DFT-PBEsol run on tetragonal AgAlSe4Sn (space group I-4), P at the Se position (PSe), on 1 of 20 sublattice sites (remark: doubtful) finished: calculated maximum gap around the Fermi energy = 0.592 eV [observed: undoped AgAlSe4Sn (tetragonal): band gap 1.85 eV]
PET-OMAD-S (machine-learned potential) run on orthorhombic AuS4V2 (space group Imm2) finished: VRH shear modulus G = 31.91 GPa, VRH Young's modulus = 83.84 GPa, Poisson's ratio ν_H in the Hill approximation = 0.314, longitudinal sound speed in the polycrystalline material = 4.587 km s⁻¹, isotropic aggregate V_S = 2.389 km s⁻¹, Θ_D (elastic) = 303.0 K
GAM run on orthorhombic AlO4V (space group Cmcm) finished: cell volume per atom = 11.2 Å³/atom
DFT (LDA) run on monoclinic Ca2Cu2Sn(010) surface (space group C2/c), 5.6 Å thick layer finished: work function Φ = 2.72 eV
DFT (LDA) run on Ta2Al (space group I4/mcm) (remark: doubtful: it includes the strain energy of another functional's geometry) finished: E_f = -0.11 eV/atom [observed: Ta2Al (P42/mnm): formation enthalpy -34.2 kJ/mol, or -0.118 eV/atom (298 K, Knudsen effusion mass spectrometry)]
mBEEF run on RhRuTiZn, (110) film, slab thickness of about 8 Å finished: N(E) within ~0.2 eV of E_F = 0.567 states/eV per atom
AM05 run on BaTa2O6 (space group P-31m), (11-20) surface, 10.7 Å film finished: ionisation energy = 6.79 eV
r2SCAN+D3(BJ) run on triclinic Bi2F12Mg (space group P-1), sheet, 1L finished: ionisation energy = 11.07 eV
DFT-HSE06 run on HgS2Zn, (100) film, ca. 10 Å thick, in the ordered crystal's own setting, outermost S sites occupied by Se finished: calculated direct band gap = 2.244 eV
DFT-r2SCAN run on half-Heusler GePtTi, Re at the Pt position (RePt), on 1 of 8 sublattice sites finished: length of lattice vector a = 5.963 Å, mean dopant-site bond length (CN = 8) = 2.555 Å, relative change in mean atomic volume = 0.696 %
r2SCAN+SOC run on hexagonal Bi3Ca5 (space group P63/mcm), neutral antisite Ca on the Bi sublattice (CaBi), 32-atom simulation cell finished: N(E) within ~0.4 eV of E_F = 0.358 states/eV per atom
DFT-PBEsol run on monoclinic Ag3LiO6Ru2 (space group C2/m), vanadium at the Ru position, on 1 of 6 sublattice sites finished: N(E) within ~0.4 eV of E_F = 0.407 states/eV per atom, spin polarisation near the Fermi level = -45.92 %, net spin magnetisation per cell = 8.997 μ_B, maximum local spin moment = 1.174 μ_B
MACE-MPA-0+D3(BJ) (machine-learned potential) run on monoclinic AsBi3Se3 (space group P21/m) (remark: without LO-TO splitting) finished: highest optical phonon frequency at Γ = 176 cm-1
DFT-r2SCAN run on monoclinic MgZr2(10-11) surface (space group C2/m), 13.7 Å thick layer finished: specific surface energy = 1.45 J m⁻²
vdW-DF-cx run on tetragonal Co3FeGa2 (space group P4/mmm) finished: N(E) within ~0.2 eV of E_F = 0.485 states/eV per atom, spin polarisation near the Fermi level = 17.62 %, maximum local spin moment = 2.845 μ_B
DFT (LDA) run on beta-BiNbO4, Sr at the Bi position (SrBi) (6-fold site), dopant: Sr, 12.5% finished: calculated maximum gap around the Fermi energy = 2.571 eV, calculated highest occupied to lowest unoccupied eigenvalue gap = 0.000 eV [observed: undoped BiNbO4 (P-1): band gap 3.36 eV (powder, diffuse reflectance)]